Simulation summary

Al4BNAs4 [R3m], on the lattice of Al4BNP4 by hybrid DFT (HSE06) → calculated minimum direct band gap 0.429 eV
thortveitite (Sc2Si2O7) [C2/m], at 3 GPa by DD-RSH-CAM → calculated minimum direct band gap 8.787 eV
tetragonal lanthanum copper oxysulfide [P4/nmm, no. 129] by DFT-PBEsol → calculated minimum direct band gap 1.534 eV; vs experiment: band gap 3.1 eV (ZrCuSiAs type, direct)
rhombohedral ordered Cd0.5Zn0.5S0.5Se0.5 [R3m, no. 160], in the HgZnSSe lattice by hybrid DFT (HSE06) → calculated minimum direct band gap 2.159 eV; vs experiment: Cd0.5Zn0.5S0.5Se0.5 (wurtzite, P63mc): band gap 2.43 eV (film, 300 K, optical transmission)
Ga2Al3N5 [R3m], at 6 GPa by DFT-PBEsol → calculated minimum direct band gap 3.027 eV; vs experiment: Ga2Al3N5 (alloy, P63mc): band gap 5.0 eV (film, 10 K, band-edge photoluminescence peak)
rhombohedral CsYTeSe [R3m, no. 160], in the CsAcTeSe lattice by hybrid DFT (HSE06) → calculated minimum direct band gap 2.847 eV
monoclinic YInSc2Al2N6 [Cm, no. 8] by r2SCAN+D3(BJ) → calculated minimum direct band gap 1.945 eV
tetragonal AgCu2AsO4 [I-42m, no. 121] by hybrid DFT (HSE06) (remark: doubtful: it relaxed to a cell whose proportions differ from the given one's by over 8%) → calculated minimum direct band gap 0.560 eV
monoclinic K3Sc3Se2STe3 [Cm, no. 8], +1.6% strain along the [100] axis, no transverse cell relaxation by HISS → calculated minimum direct band gap 2.738 eV
tetragonal ordered ZnGe0.5Si0.5P2 [I-4, no. 82] by DFT-PBEsol → calculated minimum direct band gap 1.286 eV
cubic Cs2CdSnBr6 [Fm-3m, no. 225] by r2SCANh → calculated minimum direct band gap 2.818 eV
tetragonal CsAgI2 [P4/nmm, no. 129] by DFT-PBEsol → calculated minimum direct band gap 1.808 eV
2H-tungsten diselenide, (0001) in-plane biaxial strain of +3% by rVV10 → calculated minimum direct band gap 1.105 eV; vs experiment: unstrained WSe2 (P63/mmc): smallest direct gap 1.62 eV (spectroscopic ellipsometry)
monoclinic ordered Ba2ZnAs1.5P0.5 [Cm, no. 8] by DFT (r2SCAN) → calculated minimum direct band gap 1.040 eV
dolomite-type Cd0.5Mg0.5CO3 [R-3, no. 148] by DFT (r2SCAN) → calculated minimum direct band gap 5.292 eV
triclinic YPSe4 [P-1, no. 2], at p = 1.5 GPa by HSEsol → calculated minimum direct band gap 1.958 eV
Na3Mg2BiO6 [C2/m] by DFT-PBEsol → calculated minimum direct band gap 2.196 eV
BiSCl [P3m1] by r2SCAN+D3(BJ) → calculated minimum direct band gap 1.994 eV; vs experiment: BiSCl (SbSI type, Pnma): band gap 1.89 eV
LuZnPO [R-3m], on the lattice of LaZnPO by DFT (LDA) → calculated minimum direct band gap 0.645 eV
tetragonal PbTiO3 [P4mm], +3.6% shear strain between [100] and [001] by PBE0-1/3 → calculated minimum direct band gap 5.238 eV
cubic Sr2AgAs [Fm-3m, no. 225], in the Ba2AgAs lattice by PBEsol+D3 (remark: doubtful: the gap is so narrow that the bands may be crossed or inverted) → calculated minimum direct band gap 0.149 eV
monoclinic PbBiO2F [P21/m, no. 11] by DD-r2SCANH → calculated minimum direct band gap 4.202 eV
tetragonal ordered AuBr0.5I0.5 [P-421m, no. 113], +1% strain along the [110] axis, no transverse cell relaxation by HSE06+D3(BJ) → calculated minimum direct band gap 2.726 eV, strain energy per atom 0.236 meV/atom, stress along the uniaxial loading direction (positive for tension) 0.253 GPa
orthorhombic BaPb2F6 [Immm, no. 71] by DFT-PBEsol → calculated minimum direct band gap 4.811 eV